Simulation summary

Y$_{2}$TiNbGe$_{2}$ in P$\bar{4}$m2 was studied in PBEsol, where its density of electronic states g(E) within roughly 0.2 eV on either side of the Fermi level equals 0.941 states/eV per atom and its largest on-site spin moment equals 0.000 μ_B. Ag8SnGe3 in P1 was studied in PBEsol, where its cell volume per atom equals 18 A^3/atom. Hf$_{3}$PtS$_{7}$Te in R3m was studied in MACE-MPA-0 (machine-learned potential), where its c$_{44}$ equals 20.41 GPa, its ν$_{H}$ equals 0.293, its v$_{L}$ (polycrystal) equals 3.362 km/s, its polycrystalline transverse sound velocity equals 1.820 km/s and its Debye temperature from elastic constants equals 212.2 K. CdSnSeTe in R3m was studied in WC, where its orientationally averaged effective hole mass (harmonic average) equals 0.307 mₑ. Within PBEsol, Sc$_{2}$SiGeO$_{7}$ in Cm ((001)-plane biaxial strain: -0.75%) is found to have a computed bandgap energy of 4.5 eV. ordered HgSe$_{0.75}$Te$_{0.25}$ in R3m was studied in HISS+SOC, where its cell volume per atom equals 30 A^3/atom. HgBe$_{3}$S$_{2}$Se$_{2}$ in Pmm2 ((001)-plane biaxial strain: +0.8%) was studied in LDA, where its computed bandgap energy equals 1.5 eV. Within PBEsol, half-Heusler TiPtGe ((001)-plane biaxial strain: -1.6%) is found to have a cell volume per atom of 17 A^3/atom. As measured, SrZn2P2 (P-3m1) has a band gap of 1.7 eV (powder, diffuse reflectance). Within LDA, SrZn2P2 in P-3m1 is found to have a computed bandgap energy of 0.6 eV. Within PBEsol, C2NbMo3 in P-3m1 is found to have a formation enthalpy of -0.3 eV per atom. Within HSEsol+SOC, BeZnGe$_{2}$P$_{2}$As$_{2}$ in P1 is found to have an orientationally averaged effective hole mass (harmonic average) of 0.220 mₑ, a VRH shear modulus G of 57.42 GPa, an aggregate Young's modulus Y (VRH) of 140.7 GPa, a highest zone-center phonon frequency of the computed cell of 576.8 cm^-1, an E$_{mix}$ (ref. BeGePAs and ZnGePAs, both Cc) of 10.57 meV atom⁻¹ and a ν$_{H}$ of 0.225. Within HSE06, Ca$_{2}$AuAg in P4/mmm is found to have a formation enthalpy of -0.5 eV per atom. Rb$_{2}$NbSeCl$_{5}$ in I4mm was studied in PBEsol, where its orientationally averaged effective hole mass (harmonic average) equals 1.246 mₑ, its VRH shear modulus G equals 6.62 GPa, its aggregate Young's modulus Y (VRH) equals 16.99 GPa, its c$_{11}$ equals 25.06 GPa and its c$_{12}$ equals 6.08 GPa. In$_{2}$Ga$_{3}$As$_{2}$Sb$_{3}$ in R3m was studied in r2SCAN (remark: without LO-TO splitting), where its highest-frequency Γ mode without LO–TO splitting equals 250 cm^-1. Within HSE06, AgBiF$_{4}$ in I4$_{1}$/amd ((001)-plane biaxial strain: +1.6%) is found to have a lattice parameter a of 5.860 Å, a unit cell dimension c of 11.03 Å, a ρ of 6.887 g/cm3, an average nearest-neighbor distance of 2.424 Å, a minimum first-shell coordination distance d$_{min}$ of F of 2.389 Å and a distance from F to its farthest first-shell neighbor of 2.930 Å. Within r2SCAN, Zr$_{3}$ON in R32 is found to have a cell volume per atom of 14 A^3/atom. α-quartz GeO2 in P3121 (-1.5% biaxial strain in the (0001) plane) was studied in r2SCAN, where its strain along the (0001) plane normal equals 0.683 %. In experiments on TaCo2Al (Fm-3m), the ordered moment is 0.75 μB (for Co). Within PBEsol, TaCo2Al in Fm-3m is found to have a density of electronic states g(E) within roughly 0.2 eV on either side of the Fermi level of 0.435 states/eV per atom, a Fermi-surface average of v$_{F}$ of 2.928 10⁵ m/s, a spin polarization around the Fermi energy of 17.19 % and a largest on-site spin moment of 0.994 μ_B. Within LDA, MoSi2-type AlAu$_{2}$ is found to have a density of electronic states g(E) within roughly 0.2 eV on either side of the Fermi level of 0.238 states/eV per atom and a Fermi-surface average of v$_{F}$ of 11.56 10⁵ m/s. SrRu2Ge2 in I4/mmm was studied in rev-vdW-DF2, where its density of electronic states g(E) within roughly 0.2 eV on either side of the Fermi level equals 0.491 states/eV per atom. Ru$_{2}$Co in P6$_{3}$/mmc (in the Fe$_{2}$Co lattice) was studied in PBEsol, where its lowest zone-center optical phonon frequency (negative if imaginary) equals 149.1 cm^-1. LaOsGe$_{3}$ in I4mm was studied in HSE06 (remark: doubtful: it includes the strain energy of another functional's geometry), where its formation enthalpy equals -0.6 eV per atom. Within PBEsol, ZrTiPd in P4/nmm (+1.6% biaxial strain in the (001) plane, other dimensions held) (remark: without LO-TO splitting) is found to have a highest-frequency Γ mode without LO–TO splitting of 279 cm^-1. ScAl$_{2}$N$_{3}$ in I$\bar{4}$m2 was studied in PBEsol, where its refractive index difference n$_{e}$ − n$_{o}$ equals 0.034.